When a sheet of α-SnSe (Pnma) (1 layer) is calculated with rev-vdW-DF2 (remark: doubtful), the cleavage energy is 0.48 J/m². We ran PBE on Al<sub>Ge</sub> (site 1 of 2) in 4H-Ge (1/32 substitution) and found that its substitution energy is 0.22 eV. We ran MACE-MPA-0 (machine-learned potential) on MoP<sub>4</sub> (C2/c) and found that its volume is 16.0 Å³ per atom. When the Al<sub>4</sub>La(100) surface (I4/mmm) (t<sub>film</sub> = 4.3 Å) is calculated with WC (remark: doubtful: it includes the strain energy of another functional's geometry), the surface energy is 1.16 J/m². We ran RPBE+D3 on a free-standing 2D crystal of 4H-I<sub>2</sub>Pb (P6<sub>3</sub>mc) (number of layers: 3) and found that its ionization energy is 6.10 eV. When the (11-20) surface of CdHgTe2 (R3m) (4.6 Å film) is calculated with PET-OMat-S+D3(BJ) (machine-learned potential), the surface energy is 0.28 J/m². When L12 AuCu<sub>3</sub> (Pm-3m) is calculated with PW91, the density of states within about 0.2 eV of the Fermi level is 0.278 states/eV per atom. When the zinc blende GeSi(110) surface (H-capped slab of thickness 9.8 Å) is calculated with PBEsol, the surface energy relative to the bulk and H2 molecules is 0.263 J/m². When V<sub>O</sub>[0] (site 4 of 9) in As<sub>3</sub>H<sub>2</sub>NaO<sub>9</sub> (P-1) (relative to the pure elements, supercell of 30 atoms) is calculated with SevenNet-l3i5+D3(BJ) (machine-learned potential), the formation energy is 2.69 eV. In the lab, Co (cubic close-packed (fcc), nanocrystalline, Fm-3m) shows an ordered moment of 1.8 μB (film, 21.6 nm, for Co, 300 K, SQUID magnetometry). When Co (Fm-3m) is calculated with r2SCAN, the density of states within about 0.4 eV of the Fermi level is 0.731 states/eV per atom, the spin polarisation near the Fermi level is -65.13 % and the largest spin moment on one atom is 1.875 μB. When a neutral Mg vacancy in magnesite (MgCO3) (R-3c) (40-atom cell) is calculated with PBE+D3(BJ), the net spin moment of the cell is 2 μB and the largest spin moment on one atom is 0.105 μB. When GaAl2AsSb2 (P3m1) is calculated with PBE, the formation energy is -0.23 eV per atom. Experimentally, KCl (Fm-3m) has a mean surface energy of 0.11 J/m² (298 K). When the (110) surface of rock-salt KCl (Fm-3m) (13.3 Å film) is calculated with PET-OMat-S+D3(BJ) (machine-learned potential), the surface energy is 0.37 J/m². When the AsMnW(100) surface (P4/nmm) (t<sub>film</sub> = 5.7 Å) is calculated with PBE (remark: doubtful), the surface energy is 1.80 J/m². We ran LDA on a neutral Zn vacancy in a sheet of ZnIn2S4 (28-atom cell, from the pure elements) and found that its formation energy is 4.16 eV. When Mo<sub>3</sub>S<sub>8</sub>W (Pmm2) is calculated with PBE0@PBE, the theoretical widest gap near the Fermi level is 1.965 eV and the theoretical gap between filled and empty levels is 1.965 eV. We ran PBE+D3(BJ) on AsAuP<sub>2</sub>Se<sub>7</sub> (C2) and found that its theoretical smallest direct gap is 0.718 eV. We ran r2SCAN on Al<sub>6</sub>As<sub>3</sub>P<sub>2</sub>Sb (Cm) (remark: doubtful) and found that its electron effective mass is 0.33 electron masses. We ran LDA on CuPt (P4mm) and found that its volume is 12.8 Å³ per atom. We ran PBEsol on the (11-20) surface of TiHfCN (R3m) (6.3 Å film) and found that its density of states within about 0.2 eV of the Fermi level is 0.414 states/eV per atom. We ran PET-OMAD-S (machine-learned potential) on AlGa<sub>2</sub>In<sub>3</sub>N<sub>6</sub> (Cm) and found that its bulk modulus is 152 GPa. When the (100) surface of BaCu2S2 (I4/mmm) (3.9 Å film) is calculated with PBE (remark: doubtful: it includes the strain energy of another functional's geometry), the surface energy is 0.47 J/m². We ran r2SCAN on the PdSn<sub>4</sub>(001) surface (Ccce) (t<sub>film</sub> = 9.8 Å) and found that its work function is 4.42 eV. When the As<sub>2</sub>GaIn<sub>3</sub>Sb<sub>2</sub>(010) surface (Cm) (t<sub>film</sub> = 4.4 Å) is calculated with r2SCAN, the surface energy is 0.42 J/m². We ran PBEsol on Li<sub>2</sub>MgSi (P-43m) and found that its lattice constant a is 6.318 Å. When AlGaInN<sub>6</sub>Sc<sub>3</sub> (Cm) is calculated with PBEsol (remark: doubtful: the cell and its end members may not have kept one structure), the energy of mixing from InGaAl4N6 and InGaSc4N6 in the Cm structure is 63.26 meV/atom. We ran PBE+D3(BJ) on Ga12Te9SeS2 (P31m) and found that its hole mass (harmonic mean over directions) is 0.244 m_e and its energy of mixing from Ga4Te3Se and Ga4Te3S in the P3m1 structure is -0.944 meV/atom. When Cu<sub>i</sub>[0] in beta-cristobalite O<sub>2</sub>Si (I-42d) (24-atom supercell at +1% (001) epitaxial strain) is calculated with PBEsol, the net spin moment of the cell is 0.940 μB and the largest spin moment on one atom is 0.260 μB. When Bi2O2Te (I4/mmm) is calculated with r2SCAN, the volume is 20.3 Å³ per atom. When GaO<sub>4</sub>ScZn (R3m) is calculated with r2SCAN, the volume is 11.3 Å³ per atom. When the LaPd<sub>2</sub>Zn(10-10) surface (P6<sub>3</sub>/mmc) (t<sub>film</sub> = 11.4 Å) is calculated with PBE, the density of states within about 0.2 eV of the Fermi level is 0.493 states/eV per atom. We ran PBEsol on A15 SiV<sub>3</sub> and found that its density of states within about 0.4 eV of the Fermi level is 1.247 states/eV per atom.